First-principles data

| compound | symmetry | system | method | remark | result | measured |
|---|---|---|---|---|---|---|
| Mo$_{3}$ScN | Pm$\bar{3}$m | P = 1.5 GPa | DFT (PBEsol) | - | volume 14 Å3/atom | - |
| MgZn$_{2}$O$_{3}$ | Cmc2$_{1}$ | +3% biaxial strain parallel to (001), zero out-of-plane strain | rigid-ion Morse (force field) | - | E$_{strain}$ 19.96 meV/atom; avg. in-plane stress (+ = tension) 8.412 GPa | - |
| Co4N | Pm-3m | on the lattice of Mn4N | SevenNet-l3i5 (machine-learned potential) | - | bulk modulus 197 GPa | - |
| MgZnO$_{2}$ | P3m1 | ε_[11$\bar{2}$0] = +3%, uniaxial | DFT (PBEsol) | - | a-axis lattice constant 3.263 Å; cell parameter along the c axis 5.072 Å; mass density 4.235 g/cm³; nearest-neighbor distance averaged over all atoms 1.978 Å; shortest center-to-vertex distance in the Zn coordination polyhedron 1.986 Å; maximum first-shell Zn–neighbour separation r$_{max}$ 1.989 Å | - |
| ScInAlN$_{3}$ | P3m1 | biaxial ε$_{∥}$ = -0.5%, (0001) plane | PET-OMAD-S (machine-learned potential) | - | E$_{strain}$ 0.806 meV/atom; avg. in-plane stress (+ = tension) -2.448 GPa | - |
| TaRe$_{2}$Mo$_{2}$P$_{5}$ | Amm2 | P = 2.5 GPa | rSCAN | - | N(E) within ~0.2 eV of E$_{F}$ 0.468 states/eV per atom | - |
| Hg$_{5}$STe$_{4}$ | I4/mmm | - | AM05 | - | θ$_{D}$ from elastic constants 182.3 K | - |
| B1 YP | - | - | DFT (PBE) | - | volume 23 Å3/atom | volume 22.69 Å³/atom (diffraction) |
| CuPt-ordered InGaSb$_{2}$ | R3m | ε_[11$\bar{2}$0] = -1%, uniaxial | DFT (PBEsol) | - | E$_{strain}$ 0.595 meV/atom; uniaxial stress (+ tensile, − compressive) -0.629 GPa | - |
| FeAg | R$\bar{3}$m | +1.6% biaxial strain parallel to (10$\bar{1}$0), zero out-of-plane strain | DFT-LDA | - | N(E) within ~0.2 eV of E$_{F}$ 1.015 states/eV per atom; average Fermi velocity 3.597 10⁵ m/s; spin polarisation near the Fermi level -69.10 %; maximum local spin moment 2.788 μ_B | - |
| TaS2 | - | sheet, -1.2% biaxial strain in its plane | DFT (PBEsol) | - | lowest optical phonon frequency at Γ (imaginary shown as negative) 231.3 1/cm | - |
| GeSb$_{2}$Te$_{4}$ | - | sheet, fixed SnSb$_{2}$Te$_{4}$ cell | DFT (PBE) | - | ionization potential (IP) 5.0 eV | - |
| Se | P3121 | +3.6% shear strain between [0001] and [11-20] | HSE06@PBE | - | calculated bandgap 0.9 eV | unstrained Se (hexagonal, P3121): band gap 1.77 eV |
| TbYNi$_{4}$ | F$\bar{4}$3m | - | DFT (PBEsol) | - | net magnetic moment μ 1.0 μB/atom | - |
| CdHgZn$_{2}$S$_{4}$ | P3m1 | - | DFT (PBEsol) | - | CBM effective mass 0.10 m₀ | - |
| cubic perovskite BaTiO$_{3}$ | - | +3.6% [001]/[110] shear strain | r2SCAN meta-GGA | doubtful | hole effective mass (harmonic mean over directions) 1.268 m₀ | - |